DFT results

Compound; Symmetry; System; lab value; Method; Remark; Result
SrRu₂O₆; P3̄1m; -; highest zone-centre phonon 632.5 cm⁻¹ (layered hexagonal, Ru honeycomb, powder, 300 K, polarized Raman); PET-OMAD-S (machine-learned potential); without LO-TO splitting; highest optical phonon frequency at Γ 720 cm^-1
La₂TaNbSe₈; C2; in the unit cell of Lu₂TaNbSe₈; -; PBEsol; -; lowest optical phonon frequency at Γ (imaginary shown as negative) 27.38 cm^-1
ScZn₃; P6₃/mmc; -; -; PBEsol; -; average volume per atom 15.7 Å3/atom
ScAlN₂; P4/nmm; -; -; vdW-DF; -; theoretical minimum vertical band gap 0.348 eV
MgZnI₂; P6₃/mmc; -; -; vdW-DF3-opt2; -; formation energy per atom -0.77 eV atom⁻¹
A15 Mo₃Al; -; -; -; mBEEF; -; DOS near EF (about ±0.4 eV) 0.418 states/eV per atom
Cd₃ZnSe₄; Amm2; +1.2% [010]/[100] shear strain; -; r²SCAN; -; lowest optical phonon frequency at Γ (imaginary shown as negative) 34.04 cm^-1
Ba₂SnF₈; C2/m; -; -; PET-MAD-S 1.6 (machine-learned potential); -; formation energy per atom -3.58 eV atom⁻¹
Cd3SeTe2; P-4m2; -; -; Stillinger-Weber (force field); -; average volume per atom 31.8 Å3/atom
HfZr₄S₁₀; C2/m; -; -; r2SCAN+rVV10; -; "density 4.199 g/cm3; average nearest-neighbor distance ⟨dNN⟩ 2.557 Å; length of lattice vector a 22.36 Å; b-axis lattice constant 3.667 Å; c-axis lattice parameter 8.649 Å; β angle of the conventional unit cell 105.6 deg"
Al₃Ga₅C₂O₈; P1; -; -; SevenNet-0+D3(BJ) (machine-learned potential); -; bulk modulus B0 116 GPa
ScGaAlN3; Imm2; +0.75% uniaxial strain along [010]; -; r²SCAN; -; "strain energy per atom 0.409 meV atom⁻¹; tension-positive uniaxial stress 1.918 GPa"
LaSH; P6₃/mmc; -; -; r²SCAN; -; average volume per atom 18.2 Å3/atom
Ca₃MoO₆; R3̄; -; -; PBEsol; -; bulk modulus B0 116 GPa
Ga2AsSb; P4/nmm; -; -; PET-OMat-S (machine-learned potential); -; formation energy per atom 0.03 eV atom⁻¹
MgYSn₂; P4/mmm; -; -; PET-OMat-S (machine-learned potential); -; bulk modulus B0 56 GPa
MoIr; P4/mmm; -; -; PET-OMat-S (machine-learned potential); without LO-TO splitting; highest optical phonon frequency at Γ 157 cm^-1
Ag2CuAl; P4mm; -; -; r²SCAN; -; "in-plane ρλ product 9.592 10⁻¹⁶ Ω m²; product of resistivity and electron mean free path along the c direction 11.33 10⁻¹⁶ Ω m²"
Li2InGaSe4; I-4; -; -; r2SCAN+D3(BJ)-ATM; -; formation energy per atom -1.05 eV atom⁻¹
CaSnI₄; C2/m; -; -; r2SCAN+rVV10; -; I-site bond length averaged over the 3 nearest neighbours 3.156 Å
In₂Ga₂SSe₃; Pm; -; -; HSE06+D3(BJ); -; "theoretical minimum vertical band gap 1.425 eV; directional harmonic mean hole mass ⟨1/mh*⟩⁻¹ 0.292 m₀; GH 20.97 GPa; Young's modulus E in the Hill approximation 52.28 GPa; Voigt-Reuss-Hill Poisson ratio ν_VRH 0.247"
Nb4CN; P-3m1; -; -; PBEsol; -; "in-plane ρλ product 12.45 10⁻¹⁶ Ω m²; product of resistivity and electron mean free path along the c direction 11.14 10⁻¹⁶ Ω m²; Voigt-Reuss-Hill Poisson ratio ν_VRH 0.294; longitudinal wave velocity of the polycrystalline aggregate 7.016 km/s; transverse sound velocity vt of the polycrystalline aggregate 3.793 km/s; θD from elastic constants 527.6 K"
ZnSe; P6₃mc; in the unit cell of ZnS; -; r²SCAN; -; "average nearest-neighbor distance ⟨dNN⟩ 2.333 Å; Se-site bond length averaged over the 4 nearest neighbours 2.334 Å"
Ir₅Ni; P4/mmm; biaxially strained by -2% in the (110) plane; -; r²SCAN; -; lowest optical phonon frequency at Γ (imaginary shown as negative) 81.49 cm^-1
LaFClI; R3m; +1.5% biaxial strain parallel to (0001), zero out-of-plane strain; -; TPSSh; -; theoretical minimum vertical band gap 4.114 eV
TiSi₄C₅; I4̄m2; -; -; GFN1-xTB (tight binding); -; "directional harmonic mean hole mass ⟨1/mh*⟩⁻¹ 1.095 m₀; GH 92.61 GPa; Young's modulus E in the Hill approximation 238.7 GPa; elastic stiffness constant C11 373.0 GPa; elastic stiffness constant C12 72.27 GPa"
Y₃LuO₆; P3m1; -; -; optPBE-vdW; -; formation energy per atom -3.78 eV atom⁻¹
Sc₂S₃; R3̄; under 1.5 GPa; Sc2S3 (Fddd) at ambient pressure: band gap 2.78 eV; r2SCAN+D3(BJ); -; theoretical Eg 1.72 eV
Sr4Br7Cl; P-43m; -; -; r²SCAN; -; "density 3.939 g/cm3; average nearest-neighbor distance ⟨dNN⟩ 3.173 Å; length of lattice vector a 7.359 Å; average nearest-neighbor distance around Cl (CN = 4) 3.144 Å; average nearest-neighbor distance around Br (CN = 4) 3.193 Å"
Cd4ZnS2Te3; R3m; -; -; LDA; doubtful: the gap is so narrow that the bands may be crossed or inverted; theoretical minimum vertical band gap 0.029 eV
RhPtZnCd; Pmmm; -; -; r²SCAN; -; intrinsic resistivity at 300 K 5.2 μΩ·cm
ZnAl3; P-6m2; -; -; r²SCAN; -; lowest optical phonon frequency at Γ (imaginary shown as negative) 57.71 cm^-1